DFT results

DFT-HSE06 predicts that Zr$_{4}$MoGa (P4/mcc) has a theoretical E$_{g}$ of 0.00 eV.
PBEsol+D3(BJ) gives Mg$_{2}$Zn$_{3}$S$_{5}$ (I-4m2) a volume per atom of 20.1 Å³ per atom.
rVV10 predicts that Sn$_{4}$Ta$_{4}$TeSe$_{3}$ (I4mm) ((001) plane strained biaxially by +2%, remaining dimensions unchanged) has a DOS within ~0.4 eV of E$_{F}$ of 0.424 states/eV per atom and a mean in-plane stress σ$_{∥}$ (positive = tensile) of 2.881 GPa.
DFT-r2SCAN gives BC$_{2}$V$_{6}$ (R-3) a length of lattice vector a of 5.018 angstrom, a lattice constant c of 13.60 angstrom, a volumetric mass density of 5.719 g/cm³, a mean nearest-neighbor separation of 2.033 angstrom, a shortest B–X distance (X in the first shell) of 2.071 angstrom and a maximum distance from B to its first-shell neighbors of 2.071 angstrom.
DFT-r2SCAN predicts that NbTe4 (P4/mcc) (-0.75% biaxial strain in the (100) plane) has a volume per atom of 29.9 Å³ per atom. Measurements on unstrained NbTe4 (P4/mcc) find a volume of 28.88 Å³/atom (diffraction).
DFT-r2SCAN predicts that CsErO$_{2}$ (R-3m) (constrained to the CsScO$_{2}$ lattice) has a net magnetization of 0.75 Bohr magnetons per atom.
rigid-ion Morse (force field) gives Ca$_{2}$Ti$_{2}$SnO$_{8}$ (C2/m) a bulk modulus K of 125 GPa.
DFT (LDA) predicts that AgBiF4 (Pmn21) has a theoretical E$_{g}$ of 1.97 eV.
TM gives LaMg$_{5}$Ga$_{2}$ (Immm) a DOS within ~0.2 eV of E$_{F}$ of 0.401 states/eV per atom.
DFT-PBEsol gives Na$_{2}$YSbO$_{4}$ (P2/m) a hole conductivity effective mass (directional harmonic mean) of 0.947 m0, a polycrystalline shear modulus in the Voigt-Reuss-Hill approximation of 48.29 GPa, an E$_{VRH}$ of 121.8 GPa, a Poisson's ratio ν$_{H}$ in the Hill approximation of 0.262 and a polycrystalline longitudinal elastic wave velocity v$_{l}$ of 5.587 km/s.
PET-OMat-S+D3(BJ) (machine-learned potential) gives MgCdZn$_{4}$Te$_{6}$ (P3m1) a polycrystalline shear modulus in the Voigt-Reuss-Hill approximation of 17.03 GPa, an E$_{VRH}$ of 45.19 GPa, an elastic modulus C$_{11}$ of 66.23 GPa, an elastic modulus C$_{12}$ of 34.58 GPa, an elastic modulus C$_{13}$ of 25.41 GPa and an elastic modulus C$_{33}$ of 88.65 GPa.
r2SCAN0 predicts that Mg$_{6}$SeS$_{2}$Te$_{3}$ (P31m) ((0001) plane strained biaxially by +1%, remaining dimensions unchanged) has a theoretical smallest valence-to-conduction band gap at the same k-point of 3.451 eV.
RPA@PBEsol gives Fe7Pd (I4/mmm) (remark: doubtful: it includes the strain energy of another functional's geometry) an E$_{form}$ of -0.03 eV per atom.
DFT-HSE06 gives Sr$_{3}$C (Cmme) (under an applied pressure of 1.5 GPa) a theoretical E$_{g}$ of 0.00 eV.
DFT-HSE06 predicts that Co$_{2}$CrGaO$_{6}$ (R3) (biaxially strained by -1.6% in the (0001) plane) has a theoretical E$_{g}$ of 2.79 eV.
EAM (force field) predicts that TiAl$_{8}$ (I4/mmm) (remark: without LO-TO splitting) has a maximum zone-center phonon frequency (no LO-TO splitting) of 254 1/cm.